Calculated properties

With PET-OMAD-S (machine-learned potential), we obtain for chalcopyrite CuGaTe2 (I-42d) a heat of formation of -0.22 eV/atom. In the lab, it shows a formation enthalpy of -168.2 kJ/mol. Calculations on trigonal C2NbSi (P3m1, trigonal) with DFT-r2SCAN yield a heat of formation of 0.04 eV/atom. Calculations on TiAg (P4/nmm) with DFT-PBE yield a heat of formation of -0.04 eV/atom. Experimentally, it has a formation enthalpy of -3.199 kJ/mol (powder, direct synthesis calorimetry). With DFT-r2SCAN, we obtain for tetragonal AlCoNiTa (P4mm, tetragonal) a heat of formation of -0.37 eV/atom. Calculations on ScInN2 (R3m) with r2SCAN+rVV10 yield a heat of formation of -1.04 eV/atom. With WC, we obtain for trigonal CHf2N2Zr (P3m1, trigonal) (remark: doubtful: it includes the strain energy of another functional's geometry) a heat of formation of -1.63 eV/atom. With optB88-vdW, we obtain for tetragonal AgLaSb2 (P4/nmm, tetragonal) a heat of formation of -0.71 eV/atom. Calculations on tetragonal ordered Ta0.5Nb0.5Ru (P4/mmm, tetragonal) with rev-vdW-DF2 yield a heat of formation of -0.27 eV/atom. With DFT-PBE, we obtain for rock salt strontium selenide a heat of formation of -2.04 eV/atom. When it is measured, the formation enthalpy is -385.8 kJ/mol (298 K). Calculations on YTaO4 (I-4m2) with DFT-PBEsol yield a heat of formation of -3.29 eV/atom. Experimentally, YTaO4 (M' monoclinic, P2/c) has a formation enthalpy of -2067 kJ/mol, or -3.571 eV/atom (powder, 298 K, oxide melt solution calorimetry with literature oxide enthalpies). With DFT-r2SCAN, we obtain for C40 vanadium disilicide (P6422, hexagonal) (remark: doubtful: it includes the strain energy of another functional's geometry) a heat of formation of -0.45 eV/atom. In experiments on it, the formation enthalpy is -125.52 kJ/mol (298 K). With DFT-r2SCAN, we obtain for hexagonal C2Zr (P6/mmm, hexagonal) a heat of formation of 0.66 eV/atom.